Within r²SCAN, zinc-blende BeSe is found to have a modulus of elasticity in shear of 57 GPa and an elastic modulus (E) of 138 GPa.
Experimentally, VN (Fm-3m) has a shear modulus of 159 GPa (isotropic average). Experimentally, VN (cubic, Fm-3m) has a Young's modulus of 380 GPa (298 K). Within r²SCAN, VN (P63/mmc) is found to have a modulus of elasticity in shear of 249.9 GPa and an elastic modulus (E) of 607 GPa.
Within r2SCAN+U, MnWO3F3 (P1, No. 1) is found to have a modulus of elasticity in shear of 42 GPa and an elastic modulus (E) of 88 GPa.
Ti3Fe3Ge2Si (P-62m) was studied in r²SCAN, where its modulus of elasticity in shear equals 90 GPa and its elastic modulus (E) equals 224 GPa.
Sr2Cr(BO3)2 (C2/m) was studied in r2SCAN+rVV10, where its modulus of elasticity in shear equals 49 GPa and its elastic modulus (E) equals 126 GPa.
Na2PbO3 (C2/m, No. 12) was studied in r²SCAN, where its modulus of elasticity in shear equals 48.7 GPa and its elastic modulus (E) equals 121 GPa.
When TeO2 (P41212) is measured, the shear modulus is 18.99 GPa (tetragonal, 298 K, Hill average from single-crystal constants, ultrasonic pulse) and the Young's modulus is 45 GPa. α-TeO2 (P4_12_12, No. 92) was studied in r²SCAN, where its modulus of elasticity in shear equals 20 GPa and its elastic modulus (E) equals 52 GPa.
Within r²SCAN, LuY2Mg3Cu3 (Amm2, No. 38) is found to have a modulus of elasticity in shear of 23.2 GPa and an elastic modulus (E) of 62 GPa.
Zr7B10S2 (P-6m2, No. 187) was studied in GGA-PBE, where its modulus of elasticity in shear equals 180.6 GPa and its elastic modulus (E) equals 421 GPa.
LaZn2As2 (P-3m1, No. 164) was studied in r²SCAN, where its modulus of elasticity in shear equals 32 GPa and its elastic modulus (E) equals 84 GPa.
Within r²SCAN, ScAuGe (P-6m2) is found to have a modulus of elasticity in shear of 58 GPa and an elastic modulus (E) of 148 GPa.
EuMg2Sb2 (P-3m1, No. 164) was studied in r²SCAN, where its modulus of elasticity in shear equals 30.1 GPa and its elastic modulus (E) equals 73 GPa.
Within GGA-PBE, Y2Ni17 (R-3m, No. 166) is found to have a modulus of elasticity in shear of 77 GPa and an elastic modulus (E) of 200 GPa.
Within r²SCAN, PbMg(CO3)2 (R-3c, No. 167) is found to have a modulus of elasticity in shear of 33 GPa and an elastic modulus (E) of 87 GPa.
KYBe4N4 (P4/nbm, No. 125) was studied in r2SCAN+rVV10, where its modulus of elasticity in shear equals 61 GPa and its elastic modulus (E) equals 150 GPa.
Within r²SCAN, TcOs (P-6m2, No. 187) is found to have a modulus of elasticity in shear of 230 GPa and an elastic modulus (E) of 574 GPa.
RbNi3AlO8 (Cm, No. 8) was studied in r2SCAN+rVV10, where its modulus of elasticity in shear equals 83 GPa and its elastic modulus (E) equals 216 GPa.
Within r2SCAN+rVV10, Li2AgF5 (C2/c, No. 15) is found to have a modulus of elasticity in shear of 18 GPa and an elastic modulus (E) of 47 GPa.
As measured, PbTe (Fm-3m) has a shear modulus of 23.1 GPa and a Young's modulus of 58 GPa. Within r²SCAN, rock-salt PbTe is found to have a modulus of elasticity in shear of 26.3 GPa and an elastic modulus (E) of 65 GPa.
Measurements on LiI (NaCl structure, Fm-3m) find a shear modulus of 10.89 GPa (polycrystal, 298 K, Voigt-Reuss-Hill average of single-crystal constants, from single-crystal elastic constants) and a Young's modulus of 27.45 GPa (polycrystal, 298 K, Voigt-Reuss-Hill average of single-crystal constants, from single-crystal elastic constants). Within GGA-PBE, LiI (I-43m) is found to have a modulus of elasticity in shear of 2.6 GPa and an elastic modulus (E) of 7 GPa.
NaNbB4 (P6/mmm) was studied in GGA-PBE, where its modulus of elasticity in shear equals 113 GPa and its elastic modulus (E) equals 267 GPa.
Li2CuAu3Sn2 (P3m1) was studied in r²SCAN, where its modulus of elasticity in shear equals 30 GPa and its elastic modulus (E) equals 81 GPa.
Within r²SCAN, PbZrS3 (Pnma) is found to have a modulus of elasticity in shear of 19 GPa and an elastic modulus (E) of 48 GPa.
CuCrO2 (P6_3/mmc, No. 194) was studied in r2SCAN+U, where its modulus of elasticity in shear equals 61.2 GPa and its elastic modulus (E) equals 164 GPa.
Within r²SCAN, CdSiO3 (R-3, No. 148) is found to have a modulus of elasticity in shear of 76 GPa and an elastic modulus (E) of 201 GPa.
elpasolite K2NaYF6 was studied in r²SCAN, where its modulus of elasticity in shear equals 21 GPa and its elastic modulus (E) equals 54 GPa.
Within r²SCAN, GdRuOs (Imma, No. 74) is found to have a modulus of elasticity in shear of 30 GPa and an elastic modulus (E) of 85 GPa.
TmMg2 Laves phase was studied in GGA-PBE, where its modulus of elasticity in shear equals 25 GPa and its elastic modulus (E) equals 62 GPa.
UCo2BeSi (P4/nmm, No. 129) was studied in r²SCAN, where its modulus of elasticity in shear equals 74 GPa and its elastic modulus (E) equals 190 GPa.
CrFeBe4 (F-43m) was studied in r²SCAN, where its modulus of elasticity in shear equals 153 GPa and its elastic modulus (E) equals 319 GPa.
Within r2SCAN+rVV10, KAs (P2_12_12_1, No. 19) is found to have a modulus of elasticity in shear of 9 GPa and an elastic modulus (E) of 25 GPa.
Within r2SCAN+rVV10, KInP2 (P2_1, No. 4) is found to have a modulus of elasticity in shear of 15.4 GPa and an elastic modulus (E) of 40 GPa.